Benchmark for normal spinel Mg2TiO4 (Fd-3m)

Lattice constant a: calculated: PBE 8.461 Å; PBEsol 8.377 Å; r2SCAN 8.372 Å; HSE06 8.367 Å | experiment: 8.441 Å (spinel, polycrystal, quenched from 1200 C); 8.45 Å (cubic spinel, ceramic, as sintered, X-ray diffraction)
Bulk modulus: calculated: r²SCAN+U 166 GPa; PET-OMat-S (machine-learned potential) 148.5 GPa; PBEsol 160 GPa; r2SCAN 167 GPa | experiment: 152 GPa (cubic inverse spinel, ultrasonic measurements)
Density: calculated: PBE 3.52 g/cm³; r2SCAN 3.62 g/cm³; HSE06 3.64 g/cm³; r²SCAN+U 3.62 g/cm³; r²SCAN+U+rVV10 3.64 g/cm³; PBEsol 3.623 g/cm³; PBE0 3.64 g/cm³ | experiment: 3.52 g/cm³ (single crystal, synthetic octahedral crystals, specific gravity); 3.53 g/cm³ (spinel, X-ray density); 3.55 g/cm³ (inverse spinel)